Calculated properties

cubic IrCoNiAl (space group F-43m, #216)
functional: RPBE
total magnetic moment per atom: 0.6 μ_B/atom

tetragonal Ca4GdGe2Si (space group I4/mcm, #140)
functional: PBE+U
total magnetic moment per atom: 0.0 μ_B/atom

cubic Mn4Ni3Pd (space group Im-3m, #229)
functional: LDA
total magnetic moment per atom: 0.0 μ_B/atom

monoclinic NiSnOF5 (space group C2/m, #12)
functional: r²SCAN
total magnetic moment per atom: 0.4 μ_B/atom

V3SbO6 (space group R3)
functional: PBE+U
total magnetic moment per atom: 0.2 μ_B/atom

rhombohedral FePdNi2 (space group R3m, #160)
functional: LDA
total magnetic moment per atom: 1.1 μ_B/atom

hexagonal BaMn3SnO9 (space group P-6c2, #188)
functional: r²SCAN
total magnetic moment per atom: 0.6 μ_B/atom

hexagonal ScFe3Mn3Sn6 (space group P6mm, #183)
functional: GGA-PBE
total magnetic moment per atom: 1.1 μ_B/atom

orthorhombic CrNbO4 (space group Cmmm, #65), ferromagnetic
functional: PBEsol+U
total magnetic moment per atom: 0.5 μ_B/atom

monoclinic BaCuCoF7 (space group C2, #5)
functional: r²SCAN
total magnetic moment per atom: 0.0 μ_B/atom

beta-FeB (space group Pnma, #62)
functional: vdW-DF-cx
total magnetic moment per atom: 0.6 μ_B/atom
expt.: saturation moment per atom = 0.56 μB (extrapolated to 0 K)

triclinic YGeVO5 (space group P-1, #2)
functional: PBE+U
total magnetic moment per atom: 0.2 μ_B/atom

orthorhombic Sr3Fe2O5 (space group Immm, #71), under biaxial strain of +1% in the (001) plane
functional: LDA
remark: doubtful
total magnetic moment per atom: 0.5 μ_B/atom

CrFeBi2 (space group P-3m1)
functional: optB88-vdW
total magnetic moment per atom: 1.1 μ_B/atom

rhombohedral Mn3WO6 (space group R3, #146)
functional: GGA-PBEsol
total magnetic moment per atom: 0.5 μ_B/atom

CsMn2O3 (space group R-3m)
functional: PBE+U
total magnetic moment per atom: 1.3 μ_B/atom

cubic CoCr2O4 (space group F-43m, #216), constrained to the CoGa2O4 lattice
functional: GGA-PBEsol
total magnetic moment per atom: 0.8 μ_B/atom
expt.: unstrained CoCr2O4 (spinel, Fd-3m): saturation moment per atom = 0.0257 μB

tetragonal Fe (space group I4/mmm, #139), under biaxial strain of -3% in the (100) plane
functional: GGA-PBE
total magnetic moment per atom: 0.0 μ_B/atom
expt.: Fe (bct, I4/mmm): saturation moment per atom = 2.2 μB (40 K, 0.8 nm film on MgO(001), Au capped, polarised neutron reflection)

Mn4Se3Te, nanosheet, uniaxial Δa/a_0 = -0.75%, with a the shortest lattice vector
functional: WC
total magnetic moment per atom: 0.7 μ_B/atom

GdRu4Ga8 (space group I4/mmm), +3% biaxial strain in the (001) plane
functional: LDA (VWN)
total magnetic moment per atom: 0.5 μ_B/atom

orthorhombic MnPbO4 (space group Cmmm, #65), constrained to the MnSnO4 lattice
functional: mBJ
total magnetic moment per atom: 0.5 μ_B/atom

Pb2FeNbO6 (space group P4/mmm), +4.5% shear strain between [001] and [100]
functional: GGA-PBEsol
total magnetic moment per atom: 0.3 μ_B/atom

cubic MnSn3Te4 (space group Pm-3m, #221)
functional: AM05
total magnetic moment per atom: 0.0 μ_B/atom

MgGd2Al3 (space group P63/mmc)
functional: PBE+U
total magnetic moment per atom: 2.6 μ_B/atom

NaFeO2 (space group C2/m), -1% biaxial strain in the (001) plane
functional: GGA-PBEsol
total magnetic moment per atom: 0.0 μ_B/atom
expt.: unstrained NaFeO2 (R-3m): saturation moment per atom = 1.25 μB (in a saturating field, pulsed-field magnetization to 25 T)

L12 Fe3Pt (space group Pm-3m, #221)
functional: GGA-PBEsol
total magnetic moment per atom: 2.0 μ_B/atom
expt.: Fe0.75Pt0.25 (alloy, Fm-3m): saturation moment per atom = 2.27 μB (experiment)

orthorhombic HfTiV2O8 (space group Imm2, #44), under biaxial strain of +1.6% in the (001) plane
functional: PBE+rVV10L
total magnetic moment per atom: 0.2 μ_B/atom

orthorhombic BaSrRu2O6 (space group Imm2, #44)
functional: PW91
total magnetic moment per atom: 0.3 μ_B/atom

B2 PtMn, P = 10 GPa
functional: GGA-PBE
total magnetic moment per atom: 2.2 μ_B/atom

trigonal Mo2V2S7Se (space group P3m1, #156)
functional: GGA-PBE
total magnetic moment per atom: 0.1 μ_B/atom

RbMn4VO7 (space group Cmc21)
functional: PBE+U
total magnetic moment per atom: 0.0 μ_B/atom

cubic GdPtHgCd (space group F-43m, #216)
functional: PBEsol+U
total magnetic moment per atom: 1.8 μ_B/atom